r²SCAN gives a (10-10) slab of La3Pt2CuIn3 intermetallic (space group P-62m, hexagonal) (20.0 Å thick) a near-Fermi-level density of states (DOS, window half-width ≈ 0.2 eV) of 0.653 states/eV per atom.
HSE gives a (001) slab of lithium iron lead oxide LiFePb2O6 (space group C2/c, monoclinic) (8.5 Å thick) (remark: not the ground state) a near-Fermi-level density of states (DOS, window half-width ≈ 0.2 eV) of 0.137 states/eV per atom, a spin polarization near E_F of 100 % and a highest spin magnetic moment among all atomic sites of 3.347 μB.
r2SCAN+D3(BJ) predicts that the strontium magnesium platinum silicide SrMg2PtSi (space group I4mm, tetragonal) has a near-Fermi-level density of states (DOS, window half-width ≈ 0.2 eV) of 0.363 states/eV per atom.
r²SCAN gives a film, in (110) orientation, of YPtPdIn intermetallic (roughly 12 Å in thickness, outermost In sites occupied by Cd) a near-Fermi-level density of states (DOS, window half-width ≈ 0.2 eV) of 0.506 states/eV per atom.
r²SCAN gives a (100) slab of Ru2CuAl6 intermetallic (space group C2/m, monoclinic) (4.2 Å thick) a near-Fermi-level density of states (DOS, window half-width ≈ 0.2 eV) of 0.434 states/eV per atom.
r²SCAN gives the (110) surface of SrCa2Zn3 (space group P4/mmm) (7.8 Å film) a near-Fermi-level density of states (DOS, window half-width ≈ 0.2 eV) of 0.818 states/eV per atom.
r²SCAN gives a (11-20) slab of vanadium gallium carbide V2GaC (space group R-3m, rhombohedral) (4.4 Å thick) a near-Fermi-level density of states (DOS, window half-width ≈ 0.2 eV) of 0.456 states/eV per atom.
BEEF-vdW predicts that a film, in (110) orientation, of MnPtCuAl intermetallic (roughly 11 Å in thickness, outermost Al sites occupied by In) has a near-Fermi-level density of states (DOS, window half-width ≈ 0.2 eV) of 0.466 states/eV per atom, a spin polarization near E_F of -18.60 % and a highest spin magnetic moment among all atomic sites of 3.825 μB.
vdW-DF-C09 gives Cr2Rh3Zn intermetallic (space group P4/mmm, tetragonal) a near-Fermi-level density of states (DOS, window half-width ≈ 0.2 eV) of 1.076 states/eV per atom, a spin polarization near E_F of 80.58 % and a highest spin magnetic moment among all atomic sites of 2.332 μB.
BEEF-vdW gives ZrHfCN (space group P3m1, trigonal) a near-Fermi-level density of states (DOS, window half-width ≈ 0.2 eV) of 0.239 states/eV per atom.
r2SCAN+SOC gives a (010) slab of titanium platinum silicide TiPtSi2 (space group Pmn21, orthorhombic) (5.6 Å thick) a near-Fermi-level density of states (DOS, window half-width ≈ 0.2 eV) of 0.644 states/eV per atom.
HSE gives a (0001)-oriented hcp Ca surface (space group P63/mmc, hexagonal) (12.8 Å thick) (remark: doubtful) a near-Fermi-level density of states (DOS, window half-width ≈ 0.2 eV) of 1.016 states/eV per atom.
r²SCAN predicts that a (0001) slab of IrCu2 intermetallic (space group P-3m1, trigonal) (18.8 Å thick) has a near-Fermi-level density of states (DOS, window half-width ≈ 0.2 eV) of 0.663 states/eV per atom.
r2SCAN+SOC gives UAs (space group Fm-3m) a near-Fermi-level density of states (DOS, window half-width ≈ 0.2 eV) of 1.702 states/eV per atom, a highest spin magnetic moment among all atomic sites of 2.140 μB and a largest orbital moment magnitude on any atom of 1.611 μB. Measurements on UAs (Fm-3m) find an ordered moment of 2.2 μB (for U).
GGA-PBEsol predicts that TaAl6 intermetallic (space group I4/mmm, tetragonal) has a near-Fermi-level density of states (DOS, window half-width ≈ 0.2 eV) of 0.363 states/eV per atom.
LDA gives Ti4NiZn intermetallic (space group P4/mmm, tetragonal) a near-Fermi-level density of states (DOS, window half-width ≈ 0.2 eV) of 0.846 states/eV per atom.
HSE predicts that a (110) slab of strontium indium phosphide SrInP (space group P4/nmm, tetragonal) (9.1 Å thick) (remark: doubtful) has a near-Fermi-level density of states (DOS, window half-width ≈ 0.2 eV) of 0.192 states/eV per atom.
optB88-vdW gives the sodium molybdenum fluoride NaMoF6 (space group Fm-3m, cubic) a near-Fermi-level density of states (DOS, window half-width ≈ 0.2 eV) of 0.991 states/eV per atom, a spin polarization near E_F of 100 % and a highest spin magnetic moment among all atomic sites of 0.783 μB.
r2SCAN+rVV10 predicts that the iron palladium aluminum boride Fe2PdAl2B2 (space group Cmmm, orthorhombic) has a near-Fermi-level density of states (DOS, window half-width ≈ 0.2 eV) of 0.312 states/eV per atom, a spin polarization near E_F of 1.09 % and a highest spin magnetic moment among all atomic sites of 1.629 μB.
OFR2 predicts that a (110) slab of Ti2Rh intermetallic (space group I4/mmm, tetragonal) (4.3 Å thick) has a near-Fermi-level density of states (DOS, window half-width ≈ 0.2 eV) of 1.448 states/eV per atom.
r2SCAN+SOC gives a (10-10)-oriented Zr6GeSb2 surface (space group P-62m, hexagonal) (6.5 Å thick) a near-Fermi-level density of states (DOS, window half-width ≈ 0.2 eV) of 0.966 states/eV per atom.
rev-vdW-DF2 predicts that a (100) slab of Ti3Ta intermetallic (space group Imm2, orthorhombic) (8.4 Å thick) has a near-Fermi-level density of states (DOS, window half-width ≈ 0.2 eV) of 1.555 states/eV per atom.
rev-vdW-DF2 predicts that a (100) slab of TiBi2 intermetallic (space group Fddd, orthorhombic) (7.2 Å thick) has a near-Fermi-level density of states (DOS, window half-width ≈ 0.2 eV) of 0.821 states/eV per atom.
BEEF-vdW gives the (010) surface of Ta5Pt (space group Cmmm) (20.2 Å film) a near-Fermi-level density of states (DOS, window half-width ≈ 0.2 eV) of 0.964 states/eV per atom.
SCAN+rVV10 gives a (001) slab of Sr5Ga2 intermetallic (space group C2/c, monoclinic) (12.1 Å thick) a near-Fermi-level density of states (DOS, window half-width ≈ 0.2 eV) of 1.124 states/eV per atom.
GGA-PBEsol predicts that a (110)-oriented HgCu2SiSe2Te2 surface (space group Fmm2, orthorhombic) (8.9 Å thick) has a near-Fermi-level density of states (DOS, window half-width ≈ 0.2 eV) of 0.597 states/eV per atom.
OFR2 gives a (100) slab of titanium tungsten nickel silicide TiWNi2Si2 (space group P21/m, monoclinic) (12.1 Å thick) a near-Fermi-level density of states (DOS, window half-width ≈ 0.2 eV) of 0.677 states/eV per atom.
HISS gives ScRhCuAl (space group F-43m) a near-Fermi-level density of states (DOS, window half-width ≈ 0.2 eV) of 0.413 states/eV per atom and a Fermi velocity averaged over the Fermi surface of 7.088 10⁵ m/s.
HSE gives a (100) slab of MgTaRh2 intermetallic (space group I4/mmm, tetragonal) (8.4 Å thick) a near-Fermi-level density of states (DOS, window half-width ≈ 0.2 eV) of 0.667 states/eV per atom.
SG4 gives a (10-10) slab of Ag3Cu intermetallic (space group P63/mmc, hexagonal) (9.7 Å thick) a near-Fermi-level density of states (DOS, window half-width ≈ 0.2 eV) of 0.279 states/eV per atom.
HSE predicts that a (10-10) slab of FeCo4Pt intermetallic (space group P6/mmm, hexagonal) (13.8 Å thick) (remark: doubtful: the cells may be in different spin or electronic states, so their differences needn't come from the stated change) has a near-Fermi-level density of states (DOS, window half-width ≈ 0.2 eV) of 0.314 states/eV per atom, a spin polarization near E_F of -29.41 % and a highest spin magnetic moment among all atomic sites of 3.320 μB.
GGA-PBEsol predicts that the (110) surface of BaZn2 (space group Imma) (6.3 Å film) has a near-Fermi-level density of states (DOS, window half-width ≈ 0.2 eV) of 0.850 states/eV per atom.